First-principles data

* FeCu7 (I4/mmm): HSEsol D(E) averaged from about 0.2 eV below to about 0.2 eV above EF 0.189 states/eV per atom, spin polarisation in the vicinity of the Fermi level 9.19 %, largest local magnetic moment (spin contribution) 3.419 μ_B
* NbTl2SCl5 (I4mm): rMS-RPBEl (remark: doubtful: it relaxed to a cell whose proportions differ from the given one's by over 8%) volume per atom 35 Å3/atom
* barium strontium titanium oxide BaSr2Ti3O9 (P4/mmm), +0.5% (100) biaxial strain: HSE06 calculated smallest direct gap 3.425 eV
* magnesium silver hydride Mg2AgH5 (Cmcm): PBEsol frequency of the lowest Γ-point optical mode (negative values denote imaginary frequencies) -628.4 cm⁻¹
* calcium aluminum phosphide Ca3Al2P4 (C2/c): AM05 calculated smallest direct gap 1.159 eV
* CuCo2Sn2 intermetallic (Pmma), +1.6% (100) biaxial strain: LDA D(E) averaged from about 0.2 eV below to about 0.2 eV above EF 0.797 states/eV per atom, spin polarisation in the vicinity of the Fermi level -11.37 %, largest local magnetic moment (spin contribution) 0.169 μ_B
* CoAu5In2Bi2 (P3m1): PET-OMat-S (machine-learned potential) volume per atom 22 Å3/atom
* disodium oxide (Pnma): PET-OMAD-S (machine-learned potential) volume per atom 13 Å3/atom [expt.: Na2O (Fm-3m): volume 14.25 Å³/atom (diffraction)]